Calculated properties

We ran PET-MAD-S 1.6 (machine-learned potential) on Ta₃VC₂ (No. 156) and found that its lowest optical phonon at the zone centre (negative if imaginary) is 54.14 cm⁻¹.
When InGa₂P₃ (No. 119) (in the unit cell of InAl₂P₃) is calculated with PBEsol, the electron effective mass is 0.09 electron masses.
We ran Stillinger-Weber (force field) on wurtzite ZnS and found that its elastic constant C44 is 20.44 GPa, its Poisson's ratio (Hill average) is 0.372, its longitudinal speed of sound in a polycrystal is 5.164 km/s, its transverse speed of sound in a polycrystal is 2.330 km/s and its elastic Debye temperature is 289.5 K. Experimentally, ZnS (P63mc) has a C44 of 28.6 GPa and a Poisson's ratio of 0.31 (single crystal). Experimentally, ZnS (phase not stated) has a Debye temperature of 336 K (from elastic constants extrapolated to 0 K). Experimentally, ZnS (sphalerite, F-43m) has a longitudinal speed of sound of 5.38 km/s and a transverse speed of sound of 2.56 km/s (mean value for mineral).
When CaPb (No. 123) is calculated with WC (remark: doubtful: it includes the strain energy of another functional's geometry), the energy of mixing from Ca and Pb in the Fm-3m structure is -593.7 meV/atom.
We ran PBEsol on antifluorite Rb₂S (external pressure of 2 GPa) and found that its lattice constant a is 7.438 Å, its density is 3.277 g/cm³, its mean distance to the nearest neighbour is 3.221 Å, its shortest distance from Rb to its first shell of neighbours is 3.221 Å, its longest distance from Rb to its first shell of neighbours is 3.221 Å and its change in volume is -8.656 %. In experiments on Rb2S (Fm-3m) at ambient pressure, a = 7.65 Å and the density is 2912 kg/m³ (298 K).
We ran PBE0 on Li2CuSb (F-43m) (-1% uniaxial strain along [111]) and found that its calculated band gap is 1.41 eV.
We ran PBEsol on antifluorite Li₂Se (No. 225) ([111] axis strained uniaxially by -1%) and found that its volume is 17.5 Å³ per atom. When unstrained Li2Se (Fm-3m) is measured, the volume is 18.05 Å³/atom (diffraction).
We ran PET-OMAD-S (machine-learned potential) on BAl₂As₃ (No. 156) and found that its volume is 19.8 Å³ per atom.
When cubic SrCl₂ (external pressure of 1 GPa) is calculated with PBEsol, the shear modulus (Hill average) is 15.69 GPa, the Young's modulus (Hill average) is 41.94 GPa, the elastic constant C11 is 78.85 GPa, the elastic constant C12 is 24.77 GPa and the elastic constant C44 is 10.72 GPa. In the lab, SrCl2 (Fm-3m) at ambient pressure shows a C11 of 70.2 GPa, a C12 of 16.4 GPa (195 K, ultrasonic pulse echo) and a C44 of 9.72 GPa. In the lab, SrCl2 (fluorite, Fm-3m) at ambient pressure shows a shear modulus of 16.1 GPa.
We ran PBEsol on rock-salt PbSe (Fm-3m) (at 4 GPa) and found that its longitudinal speed of sound in a polycrystal is 3.604 km/s, its transverse speed of sound in a polycrystal is 1.939 km/s and its elastic Debye temperature is 216.0 K. Experimentally, PbSe (Fm-3m) at ambient pressure has a longitudinal speed of sound of 3200 m/s (300 K, ultrasonic pulse-echo) and a Debye temperature of 138 K (200 K, calorimetric). Experimentally, PbSe (NaCl type, Fm-3m) at ambient pressure has a transverse speed of sound of 1760 m/s, or 1.76 km/s.
We ran PET-OMAD-S (machine-learned potential) on ZrIr3 (Pm-3m) (on the lattice of TiIr3) and found that its shear modulus (Hill average) is 200.0 GPa, its Young's modulus (Hill average) is 512.0 GPa, its elastic constant C11 is 568.5 GPa, its elastic constant C12 is 297.0 GPa, its elastic constant C44 is 259.4 GPa and its Poisson's ratio (Hill average) is 0.280.
We ran mBJ on ZnSnP2 (I-42d) (on the lattice of ZnSnAs2) and found that its calculated band gap is 1.14 eV. In experiments on unstrained ZnSnP2 (chalcopyrite, I-42d), the band gap is 1.45 eV.
We ran TPSS on Hf₂NbC₂N (No. 107) and found that its density of states within about 0.2 eV of the Fermi level is 0.283 states/eV per atom.
We ran MACE-MPA-0 (machine-learned potential) on MoRu2Al (Fm-3m) and found that its lowest optical phonon at the zone centre (negative if imaginary) is 107.0 cm⁻¹.
When Cs2GeH6 (Fm-3m) is calculated with r2SCAN, the electron effective mass is 0.42 electron masses.
When YB₆ (No. 221) is calculated with PBEsol, the formation energy is -0.40 eV per atom.
When Li₅Mg₃ (No. 65) is calculated with PBE, the formation energy is -0.05 eV per atom.
When α-Mg (external pressure of 8 GPa) is calculated with PBE, the calculated band gap is 0.00 eV. Experiment gives Mg (P63/mmc) at ambient pressure a band gap of 0 eV (a metal, no gap).
We ran HSE06@PBE on InAl₂N₃ (No. 119) ((001) in-plane biaxial strain of -1.5%) and found that its calculated band gap is 2.93 eV.
When rock-salt NaCl (No. 225) is calculated with r2SCAN, the volume is 21.7 Å³ per atom. In the lab, it shows a volume of 22.19 Å³/atom (diffraction).
We ran PBEsol on tetragonal BaO2 (I4/mmm) (at 2.5 GPa) (remark: without LO-TO splitting) and found that its highest zone-center phonon is 928 cm⁻¹. Experiment gives BaO2 (I4/mmm) at ambient pressure a highest zone-centre phonon of 843 cm⁻¹ (powder, Raman).
When TaWTiRu (No. 216) (in the unit cell of TaWMoRu) is calculated with PBEsol, the bulk modulus is 238 GPa.
When 3C-GaP is calculated with r2SCAN, the calculated band gap is 1.91 eV. Experiment gives it a band gap of 2.24 eV (300 K).
When K2Te (Fm-3m) is calculated with GW (G0W0 from LDA), the calculated band gap is 3.63 eV.